Computed values

trigonal manganese ditelluride (MnTe2) [P-3m1] / BEEF-vdW / volume 27 Å³ per atom; vs experimental value: MnTe2 (Pa-3): volume 27.89 Å³/atom (diffraction)
trigonal Al5 Ni1 [P-3m1] / EAM (force field) / volume 16 Å³ per atom
Fe2PtPd [P4/mmm], +1.6% biaxial strain in the (001) plane / DFT (LDA) / volume 13 Å³ per atom
LuMnNO [P4/mmm] / r2SCAN+rVV10 (remark: not the ground state) / volume 12 Å³ per atom
trigonal Ge2 Si1 [P3m1], -2.25% biaxial strain in the (0001) plane / PET-OMat-S (machine-learned potential) / volume 22 Å³ per atom
tetragonal Cu2 Ni5 Pd1 [I4/mmm] / EAM (force field) / volume 12 Å³ per atom
monoclinic F4 P1 Tl1 [C2] / DFT (r2SCAN) / volume 18 Å³ per atom
monoclinic N3 Y2 Zr1 [C2/m] / DFT-PBEsol / volume 13 Å³ per atom
Ba4SbBr5 [Immm] / DFT-PBEsol / volume 41 Å³ per atom
Zn2CdHgS3Se [Amm2], +2.25% biaxial strain in the (100) plane / r2SCAN-L / volume 24 Å³ per atom
tetragonal Pt3 V5 [P-4m2] / hybrid DFT (HSE06) / volume 14 Å³ per atom
monoclinic chlorine monofluoride (ClF) [P21/c], at 6 GPa / r2SCAN+D3(BJ) / volume 15 Å³ per atom
gamma-Ge3N4 [Fd-3m], +1% uniaxial strain along [001] / PET-OMAD-S (machine-learned potential) / volume 10 Å³ per atom
orthorhombic Ge5 Sn1 [Imm2] / HSEsol / volume 24 Å³ per atom
tetragonal Ca1 N2 Pb1 [I-42d] / DFT (r2SCAN) / volume 17 Å³ per atom
orthorhombic Al2 Ga1 In1 P1 Sb3 [Amm2] / MACE-MPA-0 (machine-learned potential) / volume 29 Å³ per atom